Calculated properties

Q: What does SevenNet-0 (machine-learned potential) give for MnCuS2 (space group R-3m) (remark: not the ground state; without LO-TO splitting)?
A: The highest-frequency Γ mode without LO–TO splitting is 237 1/cm.

Q: What does DFT (PBEsol) give for ScLa (space group P4/mmm) (-2% (001) biaxial strain) (remark: without LO-TO splitting)?
A: The highest-frequency Γ mode without LO–TO splitting is 160 1/cm.

Q: What does DFT (PBEsol) give for HfTlCsF6 (space group P3m1) (remark: without LO-TO splitting)?
A: The highest-frequency Γ mode without LO–TO splitting is 575 1/cm.

Experimentally, unstrained Te (crystalline tellurium, P3121) has a highest zone-centre phonon of 142 cm⁻¹ (Raman scattering).
Q: What does SevenNet-l3i5+D3(BJ) (machine-learned potential) give for trigonal Te (space group P3121) (-0.75% (0001) biaxial strain) (remark: without LO-TO splitting)?
A: The highest-frequency Γ mode without LO–TO splitting is 105 1/cm.

Q: What does DFT (LDA) give for ordered CsNbI1.5Br1.5 (space group Amm2) (+1% biaxial (001) strain at constant perpendicular cell length) (remark: without LO-TO splitting)?
A: The highest-frequency Γ mode without LO–TO splitting is 294 1/cm.

Q: What does PET-OMat-S (machine-learned potential) give for Cu2GePAs (space group P4mm) (remark: without LO-TO splitting)?
A: The highest-frequency Γ mode without LO–TO splitting is 219 1/cm.

Q: What does SevenNet-l3i5+D3(BJ) (machine-learned potential) give for ordered Sc0.5Al0.5YN2 (space group P-42m) (remark: without LO-TO splitting)?
A: The highest-frequency Γ mode without LO–TO splitting is 600 1/cm.

Measurements on CoSi (P213) find a highest zone-centre phonon of 420 cm⁻¹ (single crystal, infrared reflectivity).
Q: What does DFT (PBEsol) give for B2 CoSi (remark: without LO-TO splitting)?
A: The highest-frequency Γ mode without LO–TO splitting is 284 1/cm.

In the lab, InCuSe2 (I-42d) shows a highest zone-centre phonon of 212 cm⁻¹ (unpolarised far-infrared reflectivity).
Q: What does DFT (PBE) give for α-InCuSe2 (remark: without LO-TO splitting)?
A: The highest-frequency Γ mode without LO–TO splitting is 197 1/cm.

Task: estimate the PET-OMat-S (machine-learned potential) result for WVN2 (space group Imm2) (remark: without LO-TO splitting).
Answer: highest-frequency Γ mode without LO–TO splitting 657 1/cm

Q: What does GFN1-xTB (tight binding) give for Ga5P3As2 (space group Cm) (remark: without LO-TO splitting)?
A: The highest-frequency Γ mode without LO–TO splitting is 326 1/cm.

Experimentally, unstrained GaSb (zinc blende, F-43m) has a highest zone-centre phonon of 225.6 cm⁻¹ (Raman scattering).
Task: estimate the DFT (PBEsol) result for zinc-blende GaSb (space group F-43m) (+2% biaxial strain in the (001) plane, other dimensions held) (remark: without LO-TO splitting).
Answer: highest-frequency Γ mode without LO–TO splitting 212 1/cm

Task: estimate the DFT (PBEsol) result for BiMgK (space group P4/nmm) (remark: without LO-TO splitting).
Answer: highest-frequency Γ mode without LO–TO splitting 249 1/cm

Q: What does DFT (PBEsol) give for ordered AlP0.25Sb0.75 (space group Pmm2) (+1% (001) biaxial strain) (remark: without LO-TO splitting)?
A: The highest-frequency Γ mode without LO–TO splitting is 389 1/cm.

Q: What does GFN1-xTB (tight binding) give for NbWSSe3 (space group P3m1) (remark: doubtful: it relaxed to a cell whose proportions differ from the given one's by over 8%; without LO-TO splitting)?
A: The highest-frequency Γ mode without LO–TO splitting is 329 1/cm.

Task: estimate the revPBE result for HfSrP2 (space group R-3m) (at a pressure of 0.5 GPa) (remark: without LO-TO splitting).
Answer: highest-frequency Γ mode without LO–TO splitting 320 1/cm

Task: estimate the PET-OMat-S (machine-learned potential) result for Cu7Ni (space group Fm-3m) (remark: without LO-TO splitting).
Answer: highest-frequency Γ mode without LO–TO splitting 260 1/cm

Task: estimate the DFT (PBEsol) result for zinc-blende GeC (space group F-43m) (+2% (001) biaxial strain) (remark: without LO-TO splitting).
Answer: highest-frequency Γ mode without LO–TO splitting 642 1/cm

Q: What does PET-MAD-S 1.6 (machine-learned potential) give for SrZn2 (space group Fd-3m) (remark: without LO-TO splitting)?
A: The highest-frequency Γ mode without LO–TO splitting is 135 1/cm.

Q: What does PET-OMat-S (machine-learned potential) give for FeGeSi (space group Ima2) (remark: without LO-TO splitting)?
A: The highest-frequency Γ mode without LO–TO splitting is 347 1/cm.

Q: What does DFT (PBE) give for PbCdAs2 (space group P-4m2) (at a pressure of 2 GPa) (remark: without LO-TO splitting)?
A: The highest-frequency Γ mode without LO–TO splitting is 198 1/cm.

Task: estimate the SevenNet-l3i5 (machine-learned potential) result for MoZrN2 (space group P-3m1) (remark: without LO-TO splitting).
Answer: highest-frequency Γ mode without LO–TO splitting 408 1/cm

Task: estimate the DFT (PBEsol) result for ZnCa2N2 (space group I4/mmm) (remark: without LO-TO splitting).
Answer: highest-frequency Γ mode without LO–TO splitting 679 1/cm

Q: What does DFT (PBEsol) give for NbN (space group F-43m) (on the lattice of HfN) (remark: without LO-TO splitting)?
A: The highest-frequency Γ mode without LO–TO splitting is 341 1/cm.